With HISS, we obtain for the (101̄0) surface of hexagonal zirconium monoxide (P6̄2m, No. 189) (thickness t = 12.1 Å) a calculated band-gap energy of 0.00 eV.
Calculations on the (100) surface of Cu2InAlTe4 (I-42m) (15.2 Å film) with HSE06 yield a calculated band-gap energy of 1.27 eV.
With vdW-DF2, we obtain for the (101) surface of Ba1 Cu2 P2 (I4/mmm, No. 139) (thickness t = 11.3 Å) a calculated band-gap energy of 0.00 eV.
Calculations on Co4 Ge4 Sn2 Y1 (I4̄2m, No. 121) with rev-vdW-DF2 yield a calculated band-gap energy of 0.00 eV.
With r2SCAN, we obtain for C4 Fe2 Lu1 Mn2 Sc1 (C2, No. 5) a calculated band-gap energy of 0.00 eV.
With mBEEF, we obtain for Ga4 Ge2 S1 Se1 (I4̄, No. 82) (remark: doubtful: the cell isn't fully relaxed) a calculated band-gap energy of 0.89 eV.
With HSE06, we obtain for the (100) surface of Ag2 Al6 Ga1 (C2/m, No. 12) (thickness t = 4.2 Å) a calculated band-gap energy of 0.00 eV.
With r2SCAN, we obtain for the (100) surface of SrMg4Ga2 (Cmmm) (9.0 Å film) a calculated band-gap energy of 0.00 eV.
Calculations on the (001) surface of SrAl2TiO6 (C2/c) (8.3 Å film) with TM yield a calculated band-gap energy of 2.60 eV.
Calculations on Au1 In1 La1 Pd1 (R3m, No. 160) with PBEsol yield a calculated band-gap energy of 0.00 eV.
As measured, GeSe (Pnma) has a band gap of 1.26 eV (nanostructure, 4 layers, diffuse reflectance). Calculations on a 2D sheet of GeSe (germanium selenide) (R3̄m, No. 166) (1-layer) with TPSS yield a calculated band-gap energy of 2.40 eV.
With HSE06, we obtain for the (110) surface of Al1 Ni1 Pd1 Ti1 (F4̄3m, No. 216) (thickness t = 8.5 Å) a calculated band-gap energy of 0.00 eV.